With PBE0-1/3, we obtain for ordered Sn0.0625Ge0.125Si0.8125 (Cm) a calculated largest Eg near the Fermi energy of 1.812 eV and a calculated electronic gap between occupied and empty levels of 1.812 eV.
With RS-DDH, we obtain for Pt_Cu in 2H-CuAlO2 (1 in every 8 substituted) a calculated largest Eg near the Fermi energy of 1.119 eV, a calculated electronic gap between occupied and empty levels of 0.534 eV, a total magnetic moment per cell of 1 Bohr magnetons and a highest spin magnetic moment among all atomic sites of 0.282 Bohr magnetons.
With r²SCAN+rVV10, we obtain for a neutral As vacancy (next to 2 Al and 2 In) in InAl3As3Sb (C2) (48-atom cell) a calculated largest Eg near the Fermi energy of 0.308 eV and a calculated electronic gap between occupied and empty levels of 0.000 eV.
Experimentally, undoped Mg2SiO4 (Pnma) has an optical gap of 8.4 eV (optical absorption and reflectivity). Calculations on Ir_Si in Mg2SiO4 (Fd-3m) (1 in every 4 substituted) with DD-RSH-CAM (remark: doubtful) yield a calculated largest Eg near the Fermi energy of 4.305 eV.
With DFT-HSE06, we obtain for Ba2Bi2O2Se3 (C2/m) a calculated largest Eg near the Fermi energy of 1.923 eV and a calculated electronic gap between occupied and empty levels of 1.923 eV.
Calculations on Vac_Cl× in Rb2MnHgCl6 (R-3) (30-atom supercell) with HISS (remark: not the ground state) yield a calculated largest Eg near the Fermi energy of 1.382 eV, a calculated electronic gap between occupied and empty levels of 1.161 eV, a total magnetic moment per cell of 14 Bohr magnetons and a highest spin magnetic moment among all atomic sites of 4.562 Bohr magnetons.
When undoped CdSnO3 (ilmenite, R-3) is measured, the band gap is 3.07 eV. With RS-DDH, we obtain for Hf_Sn in ilmenite CdSnO3 (R-3) (1 in every 8 substituted) a calculated largest Eg near the Fermi energy of 3.542 eV and a calculated electronic gap between occupied and empty levels of 3.542 eV.
In the lab, undoped Ca2SnO4 (Pbam) shows a band gap of 5.05 eV. Calculations on Hf substituting for Sn in Ca2SnO4 (Pbam) (1 in 4) with HISS yield a calculated largest Eg near the Fermi energy of 5.598 eV and a calculated electronic gap between occupied and empty levels of 5.598 eV.
Calculations on Vac_S× (next to 1 Cd and 3 Zn) in ordered Mg0.125Cd0.125Zn0.75S (P-42m) (32-atom supercell) with GW (G₀W₀@r²SCAN) yield a calculated largest Eg near the Fermi energy of 2.639 eV and a calculated electronic gap between occupied and empty levels of 2.639 eV.
Calculations on ordered Ga0.75Al0.25As0.5Sb0.5 (C2) with DFT-r2SCAN yield a calculated largest Eg near the Fermi energy of 0.945 eV and a calculated electronic gap between occupied and empty levels of 0.945 eV.
Experiment gives undoped CdS (hexagonal (wurtzite), P63mc) a band gap of 2.44 eV (powder, UV-Vis diffuse reflectance). With r²SCAN+D3(BJ), we obtain for Hg substituting for Cd in wurtzite CdS (P63mc) (1 in 18) a calculated largest Eg near the Fermi energy of 1.545 eV and a calculated electronic gap between occupied and empty levels of 1.545 eV.
With DFT-HSE06, we obtain for Na2Li2RuO4 (C2/m) (remark: not the ground state) a calculated largest Eg near the Fermi energy of 2.257 eV, a calculated electronic gap between occupied and empty levels of 2.257 eV and a highest spin magnetic moment among all atomic sites of 1.326 Bohr magnetons.